Simulation summary

ordered Ba0.75Sr0.25CaSn0.5Si0.5 (space group Pm), superlattice with 1/1 periodicity; DFT (PBEsol); V/N 33.7 Å^3/atom
Ag1 Al1 (space group P-6m2), superlattice with 3/3 periodicity; DFT (r2SCAN); V/N 16.6 Å^3/atom [observed: Ag1 Al1 (R-3m): volume = 17.18 Å³/atom (diffraction)]
stannite Cu2CdGeSe4 (space group I-42m); hybrid DFT (HSE06); lattice constant a 5.792 angstrom; unit cell dimension c 11.15 angstrom; volumetric mass density 5.575 g/cm³; average nearest-neighbor distance 2.435 angstrom; average distance between Se and its 4 nearest neighbours 2.482 angstrom [observed: a = 5.748, c = 11.053 Å (α, stannite type), density = 5.45 g/cm³ (α, stannite type)]
AlB2-type HfB2 (space group P6/mmm); TM; DOS within ~0.4 eV of E_F 0.096 states/eV per atom
C1 Ge1 Si1 (space group I-4m2); DFT (PBEsol); formation enthalpy 0.33 eV/atom
Au1 W1 Zr2 (space group P4/mmm); DFT (r2SCAN); lattice constant a 3.403 angstrom; unit cell dimension c 6.670 angstrom; volumetric mass density 12.11 g/cm³; average nearest-neighbor distance 2.901 angstrom; average distance between W and its 8 nearest neighbours 2.873 angstrom
Ge2 Ni1 Sn1 Sr1 (space group I4mm); TM (remark: doubtful: it includes the strain energy of another functional's geometry); formation enthalpy -0.49 eV/atom
Cr1 Ru3 Zn2 (space group P4/mmm); DFT (PBEsol); volumetric mass density 10.37 g/cm³; average nearest-neighbor distance 2.539 angstrom; lattice constant a 2.920 angstrom; unit cell dimension c 9.121 angstrom; average distance between Ru and its 8 nearest neighbours 2.565 angstrom
ordered Zr0.5Ti0.5NiPd (space group Cmm2), superlattice with 2/2 periodicity; DFT (PBEsol); DOS within ~0.4 eV of E_F 0.743 states/eV per atom
As1 Cs1 Pb1 (space group R3m); LAK; formation enthalpy -0.47 eV/atom
Au1 Cd1 Y4 Zn2 (space group P2/m), superlattice with 2/2 periodicity; DFT (LDA); DOS within ~0.4 eV of E_F 0.840 states/eV per atom
Mo1 Se4 Zr1 (space group Cm); rVV10; V/N 23.2 Å^3/atom
Cs2CAs2 (space group C2/m); hybrid DFT (HSE06) (remark: doubtful); directionally averaged hole effective mass (harmonic mean) 1.085 mₑ
SiGeSe2S2 (space group P21), 2 + 2 superlattice; MS-PBEl; directionally averaged hole effective mass (harmonic mean) 0.679 mₑ
ordered Ba0.5Sr0.5Se2Te (space group P21), superlattice with 2/2 periodicity; hybrid DFT (HSE06); formation enthalpy -1.13 eV/atom
CoRhPt4 (space group Cmmm), 1 + 1 superlattice; MS-B86bl; DOS within ~0.4 eV of E_F 1.051 states/eV per atom; spin polarization near the Fermi level -17.33 %; maximum spin magnetic moment on a single atom 2.243 Bohr magnetons
Ag1 Pd1 Rh1 Zr1 (space group Pmmm); DFT (PBEsol); DOS within ~0.4 eV of E_F 0.323 states/eV per atom
Hf1 Te2 (space group P63mc); optB86b-vdW (remark: doubtful: it includes the strain energy of another functional's geometry); formation enthalpy -0.81 eV/atom
Nb2MoCu (space group P4/mmm); PET-OMat-S (machine-learned potential); formation enthalpy 0.02 eV/atom
As1 Rb1 Zn1 (space group P63/mmc); DFT (r2SCAN); V/N 28.2 Å^3/atom
ordered HfSnSSe2.5Te0.5 (space group P3m1), superlattice with 2/2 periodicity; SCAN; DOS within ~0.4 eV of E_F 0.124 states/eV per atom
Ag1 Ca1 Cu1 Sb2 Sr3 (space group Pm), superlattice with 2/2 periodicity; mBEEF (remark: doubtful: it includes the strain energy of another functional's geometry); formation enthalpy -0.67 eV/atom
ordered HgSn0.5Ge0.5P2 (space group I-4); MACE-MPA-0 (machine-learned potential); V/N 24.4 Å^3/atom
Co1 In1 Ni1 Sb1 (space group Pmn21); DFT (r2SCAN); theoretical energy band gap 0.00 eV
wurtzite ZnO (space group P63mc); M06-SX; theoretical energy band gap 2.72 eV [observed: band gap = 3.25 eV]
Fe3Co (space group Pmmn); DFT (PBEsol) (remark: doubtful); total magnetic moment per atom 0.16 μ_B/atom [observed: Fe3Co (phase not stated): saturation moment per atom = 2.5 μB (approximate peak value of Fe-Co alloys near this composition)]
Cu1 Pd1 Se2 Te2 (space group P2/m), superlattice with 1/1 periodicity; TASK; DOS within ~0.4 eV of E_F 0.493 states/eV per atom
Ba2 Bi1 O1 Sb1 Sr2 (space group Cm), superlattice with 2/2 periodicity; DFT (PBEsol); V/N 33.2 Å^3/atom
BaCa2Mg (space group P4mm); PBEsol+D3; theoretical energy band gap 0.00 eV
ordered GePoTe0.5S0.5 (space group Pm), superlattice with 1/1 periodicity; rev-vdW-DF2; V/N 29.0 Å^3/atom
ordered Hf0.5Ti0.5PdNiAl (space group Pmn21), superlattice with 2/2 periodicity; r2SCAN+rVV10 (remark: doubtful: it includes the strain energy of another functional's geometry); formation enthalpy -0.69 eV/atom
Si4 Ta1 V1 (space group P4/mmm), superlattice with 1/1 periodicity; LAK (remark: doubtful: it includes the strain energy of another functional's geometry); formation enthalpy -0.28 eV/atom